{"formula": "TiNbPd2", "sg": "P4/mmm", "xc": "DFT-PBEsol", "remark": "without LO-TO splitting", "top zone-centre optical mode [cm-1]": 267}
{"formula": "Rb2AuI", "sg": "R-3m", "xc": "DFT-r2SCAN", "volume [A^3/atom]": 46.5}
{"formula": "Fr2Mn2BrCl5", "sg": "Amm2", "case": "+1.6% uniaxial strain along [100]", "xc": "DFT-HSE06", "remark": "not the ground state", "unit-cell parameter a [Å]": 6.487, "b-axis lattice constant [Å]": 7.595, "lattice constant c [Å]": 13.11, "mass density [g/cm³]": 4.179, "mean nearest-neighbor separation [Å]": 2.812, "shortest Br nearest-neighbour distance [Å]": 2.727}
{"formula": "Sr2RuGa", "sg": "R3m", "xc": "rev-vdW-DF2", "DOS within ~0.2 eV of E_F [states/eV per atom]": 0.837, "average v_F [10⁵ m/s]": 3.548}
{"formula": "1T-TiTe2", "sg": "P-3m1", "case": "+1.5% uniaxial strain along [1-100]", "xc": "rVV10", "lowest zone-center optical phonon frequency (negative if imaginary) [cm-1]": 94.92}
{"formula": "ZrPdP", "sg": "P-62m", "xc": "DFT-PBEsol", "c33 [GPa]": 262.5, "c44 [GPa]": 98.78, "isotropic Poisson ratio (VRH)": 0.306, "aggregate compressional wave velocity V_P [km/s]": 5.942, "aggregate shear-wave velocity V_S [km/s]": 3.141, "Debye characteristic temperature from elastic data [K]": 418.4}
{"formula": "SnCd2ZnO4", "sg": "Imma", "xc": "DFT-PBEsol", "remark": "without LO-TO splitting", "top zone-centre optical mode [cm-1]": 446}
{"formula": "Pb2GeSi7", "sg": "R3m", "xc": "DFT (LDA)", "remark": "doubtful: it includes the strain energy of another functional's geometry", "heat of formation [eV atom⁻¹]": 0.27}
{"formula": "NaAg3Br3I", "sg": "Cm", "xc": "r²SCAN+D3(BJ)-ATM", "CBM effective mass [m_0]": 0.29}
{"formula": "β-Sn", "sg": "I41/amd", "case": "-0.8% biaxial strain in the (100) plane", "xc": "DFT-HSE06", "lowest zone-center optical phonon frequency (negative if imaginary) [cm-1]": 46.76}
{"formula": "Ti2W3N5", "sg": "P-6m2", "xc": "DFT-HSE06", "DOS within ~0.2 eV of E_F [states/eV per atom]": 0.199}
{"formula": "Zr3S4Te2", "sg": "P-3m1", "xc": "r²SCAN+rVV10", "heat of formation [eV atom⁻¹]": -1.59}
{"formula": "Ba2PtCuN", "sg": "P4/mmm", "xc": "MACE-MPA-0 (machine-learned potential)", "lowest zone-center optical phonon frequency (negative if imaginary) [cm-1]": 39.80}
{"formula": "CsZnSbBr6", "sg": "P312", "xc": "PET-OMat-S (machine-learned potential)", "shear modulus (VRH average) [GPa]": 4.55, "polycrystalline Young's modulus (Hill) [GPa]": 12.10, "c11 [GPa]": 23.41, "c12 [GPa]": 12.08, "c13 [GPa]": 7.89, "c33 [GPa]": 12.43}
{"formula": "YTaO4", "sg": "C2/m", "xc": "DFT-r2SCAN", "lowest zone-center optical phonon frequency (negative if imaginary) [cm-1]": 45.84, "κ_l,avg (300 K) [W/mK]": 6.708, "mean phonon thermal conductivity κ_ph at room temperature, excluding phonon-isotope scattering [W/mK]": 6.711}
{"formula": "TaW2N3", "sg": "P63mc", "xc": "DFT-r2SCAN", "volume [A^3/atom]": 12.1}
{"formula": "LuScSi2O7", "sg": "C2", "xc": "sX-LDA", "calculated E_g^dir [eV]": 6.469}
{"formula": "Ba2CrNbO6", "sg": "Fm-3m", "xc": "HISS", "remark": "not the ground state", "calculated bandgap [eV]": 4.56}
{"formula": "ε-In2S3", "xc": "DFT (LDA)", "remark": "without LO-TO splitting", "top zone-centre optical mode [cm-1]": 343, "measured": "In2S3 (tetragonal defect spinel, I41/amd): highest zone-centre phonon = 367 cm⁻¹ (Raman scattering)"}
{"formula": "Cs2SrZn2S4", "sg": "C2/m", "xc": "DFT-r2SCAN", "low-frequency dielectric constant": 9.4}
{"formula": "MgZnO2", "sg": "Cmmm", "xc": "DFT (LDA)", "volume [A^3/atom]": 12.0}
{"formula": "Rb2TlInO4", "sg": "P2/m", "case": "+2% (010) biaxial strain, out-of-plane dimension fixed", "xc": "r²SCAN+D3(BJ)-ATM", "lowest zone-center optical phonon frequency (negative if imaginary) [cm-1]": 66.94, "one-third of the trace of the high-frequency dielectric tensor": 4.235, "directionally averaged long-wavelength refractive index": 2.058}
{"formula": "Be2Zn4S2TeSe3", "sg": "C2", "xc": "r²SCAN+D3(BJ)", "one-third of the trace of the high-frequency dielectric tensor": 6.149, "directionally averaged long-wavelength refractive index": 2.480}
{"formula": "IrSi", "sg": "P4/nmm", "xc": "DFT-PBEsol", "lowest zone-center optical phonon frequency (negative if imaginary) [cm-1]": 87.78}
{"formula": "MgZr3N", "sg": "Pmmm", "case": "-2.4% [100] uniaxial strain", "xc": "PET-OMAD-S (machine-learned potential)", "lowest zone-center optical phonon frequency (negative if imaginary) [cm-1]": 133.7}
{"formula": "In7PAs6", "sg": "R3m", "xc": "DFT-PBEsol", "shear modulus (VRH average) [GPa]": 26.92, "polycrystalline Young's modulus (Hill) [GPa]": 69.76, "c11 [GPa]": 98.59, "c12 [GPa]": 39.32, "c13 [GPa]": 32.89, "c33 [GPa]": 104.9}
{"formula": "RbLaPbF6", "sg": "P3", "case": "with the lattice vectors of CsLaPbF6", "xc": "DFT (LDA)", "calculated E_g^dir [eV]": 4.957}
{"formula": "LiScTe2", "sg": "P-3m1", "xc": "DFT-PBEsol", "CBM effective mass [m_0]": 0.48}
{"formula": "BaIr2Sb2", "sg": "I4/mmm", "xc": "TM", "heat of formation [eV atom⁻¹]": -0.49}
{"formula": "infinite-layer SrCuO2", "case": "+1.6% (001) biaxial strain, out-of-plane dimension fixed", "xc": "DFT-HSE06", "calculated bandgap [eV]": 0.00, "measured": "SrCuO2 (Cmcm): optical gap = 1.42 eV (roughly, for light polarised along the Cu–O chains, at 300 K, by optical absorption and photoreflectance, on a single crystal)"}
{"formula": "MgInAlO4", "sg": "Imma", "xc": "DFT-PBEsol", "CBM effective mass [m_0]": 0.30}
{"formula": "CsNaMg2Sb2", "sg": "P-3m1", "xc": "vdW-DF3-opt2", "reciprocal of the direction-averaged inverse hole effective mass [m_0]": 0.621}